Formula	Symmetry	Method	Result	observed
Cu2MgSiS4	Pmn21	optB88-vdW	lattice constant a 7.587 Å; lattice constant b 6.455 Å; lattice constant c 6.219 Å	a = 7.563, b = 6.448, c = 6.179 Å (single crystal, single-crystal X-ray diffraction, on the paper's own axes)
Sr(NO3)2 (strontium dinitrate)	Pa-3	PBE0	lattice constant a 7.845 Å	a = 7.83 Å (G2_1 type, cubic)